BLYP run on IrRu (space group P-3m1) finished: atomic volume = 14.9 Å^3/atom
PBEsol run on TaAg8 (space group I4/mmm), at 2 GPa finished: average DOS within approximately ±0.2 eV of the Fermi level = 0.392 states/eV per atom
r2SCAN0 run on C4Te6 (space group P21/c), at p = 2 GPa (remark: doubtful) finished: theoretical direct band gap = 1.510 eV
r2SCAN run on Mn4GaZn (space group Cmmm) (remark: doubtful: a missing or small moment may come from starting with too little spin, or none) finished: formation energy = 0.26 eV per atom
rVV10 run on AuAlF5 (space group P4/n) finished: C11 = 13.57 GPa, C12 = 26.53 GPa, C13 = 5.40 GPa, C33 = 150.9 GPa, C44 = 5.98 GPa
HSE06 run on Ni2Te3 (space group R-3) finished: theoretical E_g = 0.00 eV
PBEsol run on ScGeNO2 (space group I212121) finished: atomic volume = 10.2 Å^3/atom
GW (G0W0 from PBEsol) run on BaCaAg2Te2F2 (space group P4mm) finished: theoretical direct band gap = 2.179 eV
HSE06+D3 run on C6H6GaIO2 (space group P-1) finished: theoretical E_g = 4.31 eV
SCAN+rVV10 run on fluorite CaF2, biaxially strained by -1.5% in the (110) plane finished: atomic volume = 13.1 Å^3/atom [lab value: unstrained CaF2 (Fm-3m): volume = 13.59 Å³/atom (diffraction)]
r2SCAN+D3(BJ) run on W2MoReSe8 (space group Imm2), biaxially strained by +1% in the (010) plane finished: atomic volume = 20.7 Å^3/atom
SOGGA run on I2Br (space group C2), +1% strain along [100], no Poisson relaxation finished: electron effective mass = 0.72 m_e
r2SCAN run on Mn6Fe3Co2Ni (space group Cc) finished: average DOS within approximately ±0.4 eV of the Fermi level = 1.271 states/eV per atom, relative energy vs. the Cm ordering with 67% heteroatomic pairs = 0.349 meV/atom
r2SCAN-L run on Hg2Cd2S3Te (space group P4mm) finished: average DOS within approximately ±0.2 eV of the Fermi level = 0.158 states/eV per atom
LDA run on GaB4NP4 (space group R3m) (remark: doubtful: it includes the strain energy of another functional's geometry) finished: formation energy = -0.17 eV per atom
SG4 run on AlTi (space group C2/m) finished: average DOS within approximately ±0.2 eV of the Fermi level = 1.009 states/eV per atom
r2SCAN run on Rh21B6Sn2 (space group Fm-3m) finished: atomic volume = 12.6 Å^3/atom
r2SCAN run on Mn2Fe2Ge2N (space group C2/m) finished: average DOS within approximately ±0.2 eV of the Fermi level = 0.548 states/eV per atom, spin polarisation of the electronic states near the Fermi level = -20.26 %, largest atomic spin magnetic moment = 2.250 Bohr magnetons
v2-sregTM run on TiMoMn4 (space group F-43m), biaxially strained by -1.6% in the (001) plane (remark: doubtful: the average over energy may be far from the value at the Fermi level itself, and can even change the other way) finished: average DOS within approximately ±0.2 eV of the Fermi level = 1.467 states/eV per atom
vdW-DF run on Ta2MnS2Se4 (space group P3m1), ferromagnetic finished: average DOS within approximately ±0.4 eV of the Fermi level = 0.635 states/eV per atom, spin polarisation of the electronic states near the Fermi level = -10.19 %, largest atomic spin magnetic moment = 2.911 Bohr magnetons
r2SCAN run on Pd2MnGa (space group Fm-3m) finished: average DOS within approximately ±0.2 eV of the Fermi level = 0.428 states/eV per atom, mean magnitude of the group velocity on the Fermi surface = 7.692 10⁵ m/s, spin polarisation of the electronic states near the Fermi level = -17.97 %, largest atomic spin magnetic moment = 4.102 Bohr magnetons
r2SCAN run on Cr3Pt4 (space group I4/mmm), on the lattice of Cr3Rh4 finished: average DOS within approximately ±0.2 eV of the Fermi level = 1.063 states/eV per atom
PBEsol run on FeIr3 (space group Pm-3m), +2.25% biaxial strain in the (111) plane finished: magnetic moment per atom = 0.00 μ_B/atom
r2SCAN run on AuNi2InSb (space group P3m1) finished: average DOS within approximately ±0.2 eV of the Fermi level = 0.383 states/eV per atom, VRH shear modulus G = 43.40 GPa, aggregate Young's modulus Y (VRH) = 116.7 GPa, C11 = 189.0 GPa, C12 = 115.9 GPa, C13 = 81.62 GPa